Q: What does DFT (PBEsol) give for Ga3As2Sb (No. 44)?
A: The volume is 24.5 Å³/atom.

Task: estimate the PET-MAD-S 1.6+D3(BJ) (machine-learned potential) result for a 2D form of α-MgCl2 (No. 166) (2 layers).
Answer: cleavage energy 0.22 J/m2

Q: What does DFT (PBEsol) give for a (10-10)-oriented surface of 2H-SiC (13.3 Å film, hydrogen-capped)?
A: The electron affinity is 2.47 eV.

Task: estimate the PET-OMAD-S (machine-learned potential) result for ordered Cs0.25K0.75 (No. 225).
Answer: volume 79.2 Å³/atom

Task: estimate the DFT (PBE) result for TeSe3O12 (No. 2).
Answer: mean distance from Se to its 6 nearest neighbours 1.855 Å

Task: estimate the DFT (PBE) result for Zn at the Ga position in ordered Mo3Ga0.5Al0.5 (No. 200) (1 in 4).
Answer: density of states within about 0.4 eV of the Fermi level 0.429 states/eV per atom

Q: What does DFT (PBEsol) give for a (100)-oriented surface of ZrNb3 intermetallic (No. 65) (11.5 Å film)?
A: The mean distance to the nearest neighbour is 2.746 Å, the distance between the film's outermost nuclei is 10.11 Å and the shortest distance between two atoms is 2.641 Å.

Q: What does DFT-LDA give for a (110) film of NbRh (about 8 Å thick)?
A: The calculated band gap is 0.00 eV.

Q: What does SCAN give for Ce at the Si position (site 2 of 2) in alpha-Si3N4 (No. 159) (1 in 12) (remark: doubtful: it includes the strain energy of another functional's geometry)?
A: The substitution energy is 2.57 eV.

Q: What does DFT (PBE) give for a sheet of HfTiS2Se2 (P2/m) (3 layers)?
A: The calculated band gap is 0.00 eV.

Task: estimate the HSE06 hybrid DFT result for the (001) surface of rock-salt ScN (Fm-3m) (13.5 Å film) (remark: doubtful: differences from other cells or methods may come from unequal k-meshes, smearings or other settings).
Answer: calculated band gap 0.94 eV
Measurements on bulk ScN (Fm-3m) find a band gap of 0.9 eV.

Q: What does r2SCAN meta-GGA give for a neutral In vacancy in ScCu3In2O6 (C2/m) (36-atom cell, from the pure elements) (remark: doubtful: it includes the strain energy of another functional's geometry)?
A: The defect formation energy is 5.32 eV.

Q: What does DFT (PBE) give for a (11-20)-oriented surface of tin silicide (SnSi2) (No. 156) (4.1 Å film, hydrogen-capped)?
A: The electron affinity is 3.05 eV.

Q: What does DFT (PBEsol) give for a neutral Pt-site vacancy in L10 CoPt (32-atom cell, Co-rich)?
A: The defect formation energy is 2.22 eV.

Q: What does PBE0@PBE give for a (110)-oriented surface of zinc-blende ZnS (9.5 Å film)?
A: The electron affinity is 2.94 eV.
Measurements on it find an electron affinity of 3.8 eV ((110) face, photoemission ionisation energy minus band gap).

Q: What does DFT (PBEsol) give for a (101)-oriented surface of barium chromium arsenide (BaCr2As2) (No. 139) (11.8 Å film) (remark: not the ground state; doubtful: it includes the strain energy of another functional's geometry)?
A: The surface energy is 1.03 J/m2.

Task: estimate the r2SCAN meta-GGA result for a (110)-oriented surface of zinc-blende InSb (No. 216) (7.0 Å film).
Answer: surface energy 0.47 J/m2

Task: estimate the PBE+D3(BJ) result for a (11-20)-oriented surface of ordered Mg0.5Hg0.5S0.75Se0.25 (No. 160) (4.2 Å film) (remark: doubtful: it includes the strain energy of another functional's geometry).
Answer: surface energy 0.43 J/m2

Task: estimate the DFT (PBEsol) result for the (101) surface of theta-Al2Cu (I4/mcm) (5.6 Å film).
Answer: mean distance to the nearest neighbour 2.471 Å, distance between the film's outermost nuclei 4.206 Å and shortest distance between two atoms 2.417 Å

Task: estimate the rVV10 result for ordered Sn0.5Ge0.5F2 (No. 4).
Answer: volume 16.5 Å³/atom

Q: What does DFT (PBE) give for B at the C position in BaCO3 (No. 12) (25% B) (remark: doubtful: a missing or small moment may come from starting with too little spin, or none)?
A: The net spin moment of the cell is 0.000 μB and the largest spin moment on one atom is 0.000 μB.

Q: What does DFT (PBEsol) give for Te substituting for Sb (next to 4 In) in InGaSb2 (R3m) (6.25% Te) (remark: doubtful)?
A: The density of states within about 0.4 eV of the Fermi level is 0.113 states/eV per atom.

Q: What does DFT-LDA give for In3Ga3Sb2As4 (No. 8)?
A: The energy of mixing from InGaSb2 and InGaAs2 in the R3m structure is 13.98 meV/atom.

Q: What does r²SCAN+rVV10 give for a 2D form of Ga3Te2Se (No. 8) (1 layer)?
A: The electron affinity is 3.48 eV.